DFT results

DFT (PBEsol) gives AlB2-type HfB$_{2}$ [P6/mmm] (at 2.5 GPa) an elastic constant C33 of 490.7 GPa, an elastic constant C44 of 284.5 GPa, a Poisson's ratio (Hill average) of 0.139, a longitudinal speed of sound in a polycrystal of 7.366 km/s, a transverse speed of sound in a polycrystal of 4.771 km/s and an elastic Debye temperature of 731.6 K. Experiment gives HfB2 (P6/mmm) at ambient pressure a Poisson's ratio of 0.12 (polycrystal) and a Debye temperature of 499 K (calorimetric, low temperature, acoustic modes only convention, low-temperature heat capacity).
DFT (PBEsol) gives Al$_{3}$P$_{2}$Sb [P3m1] a bulk modulus of 71 GPa.
DFT (PBEsol) gives the hafnium tin telluride HfSnTe₄ [I4̄, No. 82] a density of 6.203 g/cm³, a mean distance to the nearest neighbour of 2.735 Å, a lattice constant a of 6.099 Å, a lattice constant c of 11.62 Å and a mean distance from the Te site to its 2 nearest neighbours of 2.759 Å.
PBE+D3(BJ) gives ZnSiN$_{2}$ [P3m1] (-1% biaxial strain in the (0001) plane) a volume of 10.4 Å³/atom.
DFT (PBEsol) gives CuAl6 [R-3] (on the lattice of AgAl6) a mean distance to the nearest neighbour of 2.777 Å and a mean distance from the Cu site to its 12 nearest neighbours of 2.829 Å.
r2SCAN meta-GGA predicts that Sc$_{2}$InAlN$_{4}$ [Cmmm] has a hole mass (harmonic mean over directions) of 0.348 m_e.
DFT (PBEsol) predicts that Ta$_{3}$InC [Pm$\bar{3}$m] (remark: without LO-TO splitting) has a highest zone-center phonon of 663 cm-1.
GFN1-xTB (tight binding) predicts that GeSi2 [P3m1] has a volume of 22.7 Å³/atom.